DFT results

According to PET-MAD-S 1.6+D3(BJ) (machine-learned potential), InGaSTe in No. 164 has a frequency of the lowest Γ-point optical mode (negative values denote imaginary frequencies) of 21.12 cm⁻¹.
According to r2SCAN, ordered GaP₀.₇₅As₀.₂₅ in No. 156 (ε_biax = +1% in the (112̄0) plane) (remark: without LO-TO splitting) has a highest phonon wavenumber at q = 0 (without LO–TO splitting) of 374 cm⁻¹.
At the HSE06 level, Al3BN4 in P-43m (+0.5% biaxial strain in the (110) plane) shows a calculated direct band gap of 4.577 eV.
At the HSE06 level, TaNbCu₃Al₃ in No. 99 shows a volume per atom of 14.8 Å3/atom.
At the r²SCAN+D3(BJ) level, ScV3O4Cl4 in Fmm2 shows a largest on-site spin moment of 1.648 μ_B and a mixing enthalpy with respect to Pmmn ScOCl and Pmmn VOCl of 5.949 meV atom⁻¹.
At the MS1 level, Ti3AuN in Pm-3m (+3% biaxial strain in the (001) plane) shows a calculated band-gap energy of 0.00 eV.
According to GAM, Ta₃Ga₃B in No. 44 has an E_f of -0.16 eV atom⁻¹.
At the HSE06 level, Rb₂SnCl₂Br₄ in No. 12 shows a calculated direct band gap of 2.732 eV.
According to r2SCAN, Tl₃NbO₄ in No. 44 (P = 2 GPa) has a maximum distance from Tl to its first-shell neighbors of 2.738 Å and a volume change of -6.827 %.
At the LDA level, ScZn₃GaSe₆ in No. 160 shows an E_f of -0.82 eV atom⁻¹.
At the HSE12s level, Ti5TaAl2C4 in P3m1 shows a calculated band-gap energy of 0.00 eV.
At the PBEsol level, InGa2NAs2 in Cm shows a compression modulus of 82 GPa.
At the r2SCAN level, ScTiFe₂Re₂ in No. 44 (remark: doubtful) shows an E_f of -0.20 eV atom⁻¹.
Experimentally, LaAlO3 (R-3c) has a refractive index of 2 (at 1240 nm, spectroscopic ellipsometry). Experimentally, LaAlO3 (phase not stated) has an electronic permittivity of 4. At the PBEsol level, cubic lanthanum aluminate shows an ε∞ (isotropic average) of 4.870, a polarization-averaged long-wavelength refractive index of 2.207 and a refractive index difference ne − no of 0.000.
At the PBEsol level, MgBeSe₂ in No. 122 shows an electron effective mass m* of 0.38 m₀.
At the DD-r²SCANH level, RbAgNa₂SeS in No. 44 shows a calculated band-gap energy of 2.13 eV.